DFT results

Measurements on K2O2 (Cmce) find a = 6.736, b = 7.001, c = 6.479 Å (diffraction, on the paper's own axes). When K2O2 (Cmce) is calculated with r²SCAN+D3, the lattice constant a is 6.663 Å, the lattice constant b is 6.912 Å and the lattice constant c is 6.399 Å.
When hexagonal barium manganite (BaMnO₃) (P6₃mc, #186) is calculated with r²SCANh, the energy of formation is -2.56 eV per atom.
We ran r²SCAN+D3 on Li2CdGeS4 (Pmn21) and found that its energy of formation is -1.01 eV per atom.
Experimentally, GeI2 (P-3m1) has a = 4.249 Å (CdI2 type). When CdI2-type germanium diiodide (P3̄m1, #164) is calculated with HSE06+D3, the lattice constant a is 4.175 Å and the lattice constant c is 6.716 Å.
Experiment gives MnF2 (P42/mnm) an ordered moment of 5 μB (rutile, for Mn). When rutile-type manganese(II) fluoride is calculated with PBE+D3 (remark: D3 may have made this false), the spin moment of Mn is 4.14 μB.
Measurements on LaFeO3 (Pnma) find a saturation moment per atom of 0.0088 μB (orthorhombic perovskite, single crystal, in a saturating field, weak ferromagnetic moment of canted antiferromagnet). When orthorhombic lanthanum ferrite (Pnma, #62) is calculated with PBE0 (remark: in its own antiferromagnetic order), the net moment is 0.00 μB per atom.
Experimentally, Ba3Dy2P4S16 (Pbcn) has a volume of 24.72 Å³/atom (293 K, diffraction). When orthorhombic Ba₃Dy₂P₄S₁₆ (Pbcn, #60) is calculated with vdW-DF-cx, the volume is 24.1 Å³ per atom.
When half-Heusler HfPdSn is calculated with BEEF-vdW, the energy of formation is -0.60 eV per atom.
Experimentally, CoTiO3 (R-3) has an ordered moment of 3.08 μB (ilmenite, for Co, 1.5 K, neutron powder diffraction). When ilmenite-type cobalt titanate is calculated with MS2, the spin moment of Co is 2.48 μB.
In the lab, Co2TiGa (Fm-3m) shows a volume of 12.47 Å³/atom (diffraction). We ran PBE0 on Co2TiGa (Fm-3m) and found that its volume is 12.7 Å³ per atom.
Experimentally, Tl3PS4 (Pnma) has a band gap of 2.0 eV (from S K emission and absorption edges, error 0.2 eV, X-ray emission and absorption). When orthorhombic thallium tetrathiophosphate (Tl₃PS₄) (Pnma, #62) (r2SCAN+rVV10 optimized structure) is calculated with G0W0@PBE, the computed band gap is 2.92 eV.
Experimentally, CoNb2O6 (Pbcn) has a = 14.148, b = 5.712, c = 5.045 Å (diffraction, on the paper's own axes). When CoNb2O6 (Pbcn) is calculated with B3LYP, the lattice constant a is 14.240 Å, the lattice constant b is 5.803 Å and the lattice constant c is 5.084 Å.
When CaFeSi₂O₆ hedenbergite is calculated with LAK, the net moment is 0.40 μB per atom.
We ran PBE on CsBi3Se5 (Pnma) and found that its energy of formation is -0.59 eV per atom.
We ran r²SCANh on cubic lanthanum hexaboride (LaB₆) (Pm3̄m, #221) and found that its computed band gap is 0.00 eV.
We ran revPBE+D3 on YbB6 (Pm-3m) and found that its net moment is 0.00 μB per atom.
When beta-Bi₂Mo₂O₉ is calculated with r²SCAN+D3 (remark: D3 may have made this false), the energy of formation is -1.88 eV per atom.
When BaTiSi3O9 (P-6c2) is measured, the bulk modulus is 117.9 GPa (benitoite, low-pressure hexagonal, single crystal, single-crystal X-ray diffraction compression). We ran r²SCAN+D4 on hexagonal BaTiSi₃O₉ (P6̄c2, #188) and found that its bulk modulus is 122 GPa.
We ran OFR2 on L21 Pd₂ZrAl and found that its energy of formation is -0.81 eV per atom.
When InGaO3 (P63/mmc) is measured, a = 3.31, c = 12.039 Å (database record of J. Inorg. Nucl. Chem. 30). We ran PBE on hexagonal InGaO₃ and found that its lattice constant a is 3.366 Å and its lattice constant c is 12.212 Å.
Experiment gives SrSe (Fm-3m) an optical gap of 3.73 eV (NaCl type, 300 K, absorption edge). We ran r²SCAN0 on rocksalt strontium selenide (Fm3̄m, #225) and found that its computed band gap is 4.03 eV.
Experiment gives CuFe2S3 (Pnma) an ordered moment of 3.2 μB (orthorhombic cubanite, single crystal, for Fe, neutron diffraction). When cubanite (CuFe2S3) (Pnma) is calculated with LAK, the spin moment of Fe is 3.46 μB.
Experiment gives CuGaS2 (I-42d) a bulk modulus of 94 GPa (chalcopyrite). When chalcopyrite CuGaS2 (I-42d) is calculated with PBE, the bulk modulus is 75 GPa.
In the lab, ReB2 (P63/mmc) shows a C33 of 1023 GPa (hexagonal ReB2 type, 295 K, resonant ultrasound spectroscopy), a C44 of 269 GPa (hexagonal ReB2 type, 295 K, resonant ultrasound spectroscopy) and a C66 of 241 GPa (hexagonal ReB2 type, 295 K, resonant ultrasound spectroscopy). We ran PBE+D3 on hexagonal rhenium diboride (P6₃/mmc, #194) and found that its elastic constant C33 is 1063 GPa, its elastic constant C44 is 277 GPa and its elastic constant C66 is 250 GPa.